DFT-LDA predicts that PbHg$_{5}$Se$_{2}$Te$_{4}$ (space group Cm, monoclinic) (at 2 GPa) has an average volume per atom of 31.5 Å^3/atom.
r²SCAN predicts that the yttrium nickel antimonide YNiSb (space group P6$_{3}$/mmc, hexagonal) has an average volume per atom of 21.1 Å^3/atom. Experimentally, YNiSb (F-43m) has a volume of 20.96 Å³/atom (diffraction).
HSE gives the Y-Co-Ni-Sn compound YCo$_{3}$NiSn (space group P2/m, monoclinic) an average volume per atom of 16.6 Å^3/atom.
DFT-LDA gives InCdF$_{2}$Cl (space group P4mm, tetragonal) an average volume per atom of 20.5 Å^3/atom.
HSE gives niobium hemicarbide (space group P-3m1, trigonal) (-1.2% uniaxial strain parallel to [0001]) an average volume per atom of 13.8 Å^3/atom.
r²SCAN predicts that the yttrium scandium indium nitride Y$_{2}$ScInN$_{4}$ (space group P4mm, tetragonal) (-1% biaxial strain parallel to (001)) has an average volume per atom of 13.3 Å^3/atom.
r2SCAN+D3(BJ) gives Zr2TiS3H3I3 (space group Cm) an average volume per atom of 18.9 Å^3/atom.
rev-vdW-DF2 gives ε-indium(II) selenide (-1% uniaxial strain parallel to [0001]) an average volume per atom of 29.7 Å^3/atom.
GGA-PBEsol predicts that TiTaCN (space group R-3m, rhombohedral) has an average volume per atom of 10.2 Å^3/atom.
PET-OMAD-S (machine-learned potential) gives MoSi2-type Au$_{2}$Al (space group I4/mmm, tetragonal) (+1% biaxial strain parallel to (110)) an average volume per atom of 16.2 Å^3/atom.
r²SCAN predicts that K$_{4}$IBrCl$_{2}$F$_{4}$ (space group Amm2, orthorhombic) has an average volume per atom of 24.0 Å^3/atom.
GGA-PBEsol predicts that LaCr$_{2}$SiGeC (space group P4mm, tetragonal) has an average volume per atom of 14.4 Å^3/atom.
MS1 predicts that Al$_{4}$PAs$_{2}$Sb (space group P-4m2, tetragonal) has an average volume per atom of 24.1 Å^3/atom.
MACE-MPA-0 (machine-learned potential) predicts that antiperovskite Ba3SnO (space group Pm-3m) has an average volume per atom of 33.2 Å^3/atom. As measured, it has a volume of 32.34 Å³/atom (diffraction).
SCAN+rVV10 predicts that TaSnS$_{3}$Se (space group P3m1, trigonal) has an average volume per atom of 21.7 Å^3/atom.
PET-OMAD-S (machine-learned potential) predicts that cubic perovskite BaNbO3 (space group Pm-3m) has an average volume per atom of 13.6 Å^3/atom. When it is measured, the volume is 13.18 Å³/atom (diffraction).
GGA-PBEsol predicts that the potassium sodium calcium hydride KNa$_{2}$CaH$_{5}$ (space group Immm, orthorhombic) has an average volume per atom of 16.9 Å^3/atom.
GGA-PBEsol predicts that the Cu-In-Sn compound CuInSn (space group P6$_{3}$mc, hexagonal) has an average volume per atom of 21.1 Å^3/atom.
r²SCAN predicts that Sc3RuAg2 (space group P4/mmm) has an average volume per atom of 18.7 Å^3/atom.
GGA-PBEsol predicts that AgHgPTe$_{4}$ (space group Pc, monoclinic) has an average volume per atom of 29.2 Å^3/atom.
r²SCAN gives MnIrRhSn (space group Pmmm) (remark: not the ground state) an average volume per atom of 15.5 Å^3/atom.
SOGGA gives In$_{2}$Ga$_{3}$NAs$_{4}$ (space group R3m, rhombohedral) (+3% biaxial strain parallel to (0001)) an average volume per atom of 22.9 Å^3/atom.
HSE predicts that the Sc-Zn-Co-Ga compound ScZnCoGa (space group F-43m, cubic) has an average volume per atom of 14.4 Å^3/atom.
DFT-LDA predicts that alpha-silver gallate (space group R-3m, rhombohedral) has an average volume per atom of 11.5 Å^3/atom. Measurements on AgGaO2 (Pna21) find a volume of 13.59 Å³/atom (293 K, diffraction).
PET-OMAD-S (machine-learned potential) gives Zn3PI3 (space group Pm) an average volume per atom of 28.8 Å^3/atom.
r²SCAN gives W$_{2}$MoSi$_{2}$C$_{5}$ (space group P3m1, trigonal) an average volume per atom of 11.8 Å^3/atom.
GGA-PBEsol gives the lithium zirconium selenide LiZrSe$_{2}$ (space group P-3m1, trigonal) (+1.5% uniaxial strain parallel to [0001]) an average volume per atom of 19.5 Å^3/atom.
SOGGA11 predicts that the cesium rubidium sodium sulfide CsRbNa$_{2}$S$_{2}$ (space group P4mm, tetragonal) has an average volume per atom of 35.6 Å^3/atom.
GGA-PBEsol gives HfNbIn (space group I4mm) an average volume per atom of 19.9 Å^3/atom.
HSE gives the tin germanide SnGe$_{5}$ (space group P3m1, trigonal) (at 3 GPa) an average volume per atom of 23.9 Å^3/atom.
r2SCAN+SOC gives the Li-Lu-Zn compound LiLuZn (space group P-62m, hexagonal) an average volume per atom of 19.9 Å^3/atom.
HSE gives the Rh-Pt-Ga compound Rh$_{3}$PtGa$_{2}$ (space group P2/m, monoclinic) an average volume per atom of 13.9 Å^3/atom.